Computed values

Calculations on Cd4TeSSe2 (No. 8) with MACE-MPA-0+D3(BJ) (machine-learned potential) yield a bulk modulus of 44 GPa. Calculations on Ca2SiCO6 (R32) with MACE-MPA-0 (machine-learned potential) yield a bulk modulus of 65 GPa. Calculations on Pt6SiGe3 (C2/m) with MACE-MPA-0 (machine-learned potential) yield a bulk modulus of 182 GPa. Calculations on ordered ZnSe0.5Te0.5 (No. 115) with r²SCAN yield a bulk modulus of 56 GPa. With PBEsol, we obtain for Cd5S2Se2Te (No. 44) a bulk modulus of 53 GPa. With PBEsol, we obtain for HfTaC2 (No. 123) a bulk modulus of 301 GPa. With PBE, we obtain for LiCuTi4S8 (No. 216) a bulk modulus of 79 GPa. Calculations on InGaNAs (No. 156) with PET-MAD-S 1.6 (machine-learned potential) yield a bulk modulus of 90 GPa. Calculations on Nb3SbO10 (Cm) with SevenNet-0 (machine-learned potential) yield a bulk modulus of 90 GPa. Calculations on CeSnO4 (No. 141) with PBE yield a bulk modulus of 134 GPa. Calculations on Ir with PBE yield a bulk modulus of 351 GPa. As measured, Ir (Fm-3m) has a bulk modulus of 339 GPa (fcc, high-pressure powder XRD). Calculations on BiSbN2F2 (No. 15) with PET-MAD-S 1.6+D3(BJ) (machine-learned potential) yield a bulk modulus of 74 GPa. Calculations on Cs3HF2 (No. 71) with PBEsol yield a bulk modulus of 19 GPa. Calculations on Sn3Si2CGe4 (Imm2) with PET-OMat-S (machine-learned potential) yield a bulk modulus of 62 GPa. With r²SCAN+D3(BJ), we obtain for Hf2ZrPtS8 (No. 2) a bulk modulus of 37 GPa. Calculations on MgO with MACE-MPA-0 (machine-learned potential) yield a bulk modulus of 148 GPa. Experimentally, it has a bulk modulus of 160.3 GPa (ground-state structure, not zinc-blende). With PBE, we obtain for NbWMo2 (No. 35) a bulk modulus of 247 GPa. With PBE, we obtain for TaSiC2 (No. 186) a bulk modulus of 199 GPa. With PBEsol, we obtain for zinc-blende SiC a bulk modulus of 223 GPa. In the lab, SiC (F-43m) shows a bulk modulus of 225 GPa (cubic). Calculations on In2SbAs (P-4m2) with PBE yield a bulk modulus of 42 GPa. With PET-OMat-S (machine-learned potential), we obtain for IrPtSi2 (No. 31) a bulk modulus of 202 GPa. With PBE, we obtain for Zr4CoAu (No. 97) a bulk modulus of 125 GPa. With EAM (force field), we obtain for Co2Ag (I4/mmm) a bulk modulus of 152 GPa. With PET-OMat-S (machine-learned potential), we obtain for cubic perovskite BaSnO3 a bulk modulus of 133 GPa. In the lab, it shows a bulk modulus of 146 GPa (cubic, ceramic).